Benchmark for PmPo (Fm-3m)

Volume. Measurements give 32.16 Å³/atom (diffraction). Calculations give 32.77 Å³/atom with HSE06, 33.8 Å³/atom with r2SCAN, 35.69 Å³/atom with vdW-DF, 33.31 Å³/atom with r²SCAN+rVV10 and 32.4 Å³/atom with PBEsol.

Lattice constant a. Measurements give 6.36 Å (diffraction). Calculations give 6.376 Å with PBEsol.